DFT results

As measured, CdSiP2 (I-42d) has a thermal conductivity of 13.6 W/(m K) (295 K) and a thermal conductivity of 13.6 W/(m K) (chalcopyrite, single crystal). At the r2SCAN level, cadmium silicon phosphide chalcopyrite shows a minimum optical phonon frequency ω_min at the Γ point (imaginary modes negative) of 69.68 cm⁻¹, an orientation-averaged phonon thermal conductivity at 300 K of 13.14 W/m-K, a lattice thermal conductivity perpendicular to the c axis at 300 K of 13.52 W/m-K, a lattice thermal conductivity in the c direction at 300 K of 12.40 W/m-K and a κl,avg (300 K, no isotope scattering) of 13.54 W/m-K.

At the r2SCAN+D4 level, cristobalite-type NOP (I2₁2₁2₁) ([100] axis strained uniaxially by +1.6%) shows a minimum optical phonon frequency ω_min at the Γ point (imaginary modes negative) of 230.3 cm⁻¹, an orientationally averaged electronic relative permittivity εr,∞ of 3.048 and a long-wavelength index of refraction (isotropic average) of 1.746.

At the PBEsol level, Cd3In3P3Se2S (Cm) (at 1.5 GPa) shows a minimum optical phonon frequency ω_min at the Γ point (imaginary modes negative) of 40.28 cm⁻¹.

According to r2SCAN, Ga₅InP₃Sb₃ (P3m1) (pressurized to 2 GPa) has a minimum optical phonon frequency ω_min at the Γ point (imaginary modes negative) of 26.16 cm⁻¹.

According to PBEsol, MgSc2InN (P4/mmm) has a minimum optical phonon frequency ω_min at the Γ point (imaginary modes negative) of 152.3 cm⁻¹.

According to PBEsol, Al4NPAs2 (P-42m) (+2% biaxial strain in the (001) plane) has a minimum optical phonon frequency ω_min at the Γ point (imaginary modes negative) of 104.0 cm⁻¹.

At the HSE06 level, ordered IrAsTe₀.₂₅Se₀.₇₅ (R3) shows a minimum optical phonon frequency ω_min at the Γ point (imaginary modes negative) of 116.6 cm⁻¹.

According to PET-OMat-S (machine-learned potential), Cu₂GaNi₂Zr (Imm2) (under biaxial strain of +1% in the (001) plane) has a minimum optical phonon frequency ω_min at the Γ point (imaginary modes negative) of 56.19 cm⁻¹.

At the r2SCAN level, LaNaO₆Sn₂ (R3) (remark: doubtful) shows a minimum optical phonon frequency ω_min at the Γ point (imaginary modes negative) of -30.58 cm⁻¹, an orientationally averaged electronic relative permittivity εr,∞ of 4.123, a long-wavelength index of refraction (isotropic average) of 2.031 and a refractive index difference ne − no of -0.037.

At the MACE-MPA-0 (machine-learned potential) level, Al4SbPBi2 (I-4) shows a minimum optical phonon frequency ω_min at the Γ point (imaginary modes negative) of 62.61 cm⁻¹.

At the PBEsol level, Rh₂TaW₅ (P4̄m2) shows a minimum optical phonon frequency ω_min at the Γ point (imaginary modes negative) of 70.29 cm⁻¹.

According to r2SCAN, MgTe (magnesium telluride) (F4̄3m) ([001] axis strained uniaxially by +2%) has a minimum optical phonon frequency ω_min at the Γ point (imaginary modes negative) of 235.1 cm⁻¹, an orientationally averaged electronic relative permittivity εr,∞ of 4.958, a long-wavelength index of refraction (isotropic average) of 2.227 and a refractive index difference ne − no of 0.010.

At the HSE06 level, RbKPdBr4 (Pmmm) (at 6 GPa) shows a minimum optical phonon frequency ω_min at the Γ point (imaginary modes negative) of 78.16 cm⁻¹.

At the r2SCAN level, CuLa₃Se₇Sn (P6₃) ([112̄0] axis strained by -4.5%, remaining dimensions unchanged) shows a minimum optical phonon frequency ω_min at the Γ point (imaginary modes negative) of 32.37 cm⁻¹.

At the r2SCAN level, AlBP₂ (R3m) (pressurized to 2 GPa) shows a minimum optical phonon frequency ω_min at the Γ point (imaginary modes negative) of 143.5 cm⁻¹, an orientation-averaged phonon thermal conductivity at 300 K of 69.89 W/m-K, a lattice thermal conductivity perpendicular to the c axis at 300 K of 68.79 W/m-K, a lattice thermal conductivity in the c direction at 300 K of 72.07 W/m-K and a κl,avg (300 K, no isotope scattering) of 71.00 W/m-K.

At the PET-OMat-S (machine-learned potential) level, BaSrBiAsO6 (R3) shows a minimum optical phonon frequency ω_min at the Γ point (imaginary modes negative) of 55.70 cm⁻¹.

According to PBEsol, OSb₂Sr₄ (I4mm) (under biaxial strain of +2.4% in the (001) plane) has a minimum optical phonon frequency ω_min at the Γ point (imaginary modes negative) of 46.18 cm⁻¹.

According to r2SCAN, BInLi₂S₄ (I4̄) has a minimum optical phonon frequency ω_min at the Γ point (imaginary modes negative) of 114.2 cm⁻¹, an orientationally averaged electronic relative permittivity εr,∞ of 4.876, a long-wavelength index of refraction (isotropic average) of 2.208 and a refractive index difference ne − no of 0.074.

At the r2SCAN level, Zn₂SiO₄ (zinc silicate) (P3̄m1) (remark: doubtful: two programs disagree under PBEsol) shows a minimum optical phonon frequency ω_min at the Γ point (imaginary modes negative) of 21.70 cm⁻¹.

According to r2SCAN, Cl₆SnZr (R3̄) has a minimum optical phonon frequency ω_min at the Γ point (imaginary modes negative) of 39.56 cm⁻¹, an orientationally averaged electronic relative permittivity εr,∞ of 4.308 and a long-wavelength index of refraction (isotropic average) of 2.076.

According to r2SCAN, B19 TiPt (Pmma) has a minimum optical phonon frequency ω_min at the Γ point (imaginary modes negative) of 70.41 cm⁻¹.

At the SevenNet-0 (machine-learned potential) level, ordered Sc₂P₀.₅As₀.₅Bi (P2/m) shows a minimum optical phonon frequency ω_min at the Γ point (imaginary modes negative) of 38.14 cm⁻¹.

At the PBEsol level, Ca₃F₃N (P2₁/m) shows a minimum optical phonon frequency ω_min at the Γ point (imaginary modes negative) of 77.44 cm⁻¹, an orientationally averaged electronic relative permittivity εr,∞ of 3.308 and a long-wavelength index of refraction (isotropic average) of 1.819.

At the r2SCAN level, KMg4P3 (P4/mmm) shows a minimum optical phonon frequency ω_min at the Γ point (imaginary modes negative) of 34.31 cm⁻¹, an orientation-averaged phonon thermal conductivity at 300 K of 1.931 W/m-K, a lattice thermal conductivity perpendicular to the c axis at 300 K of 2.693 W/m-K, a lattice thermal conductivity in the c direction at 300 K of 0.407 W/m-K and a κl,avg (300 K, no isotope scattering) of 1.978 W/m-K.